Computed values

Na(ClO4)Ne4 [F-43m] by PBE0 -> volume 17 Å3/atom
LaMgAg [P-62m] by r²SCAN -> volume 26 Å3/atom
V5C2N3 [I4/mmm], non-spin-polarized by r²SCAN -> volume 9 Å3/atom
Li2InAlS4 [I-4] by r²SCAN -> volume 21 Å3/atom
ScFeSb [Pnma] by r²SCAN -> volume 19 Å3/atom
Y2Ni2Pb [P4/mbm] by r²SCAN -> volume 20 Å3/atom
iron thiochromite (FeCr2S4) [P-3m1] by r²SCAN -> volume 17 Å3/atom; vs lab value: FeCr2S4 (Fd-3m): volume = 17.85 Å³/atom (diffraction)
Li2V5F12 [R-3] by PBE -> volume 12 Å3/atom
ScMnNi4 [F-43m] by r²SCAN -> volume 13 Å3/atom
CaYAgS3 [C2/m] by r2SCAN+rVV10 -> volume 22 Å3/atom
Y6PtI10 [P-1], no spin by r2SCAN+rVV10 -> volume 37 Å3/atom
LuHTe [Pnma] by r2SCAN+rVV10 -> volume 22 Å3/atom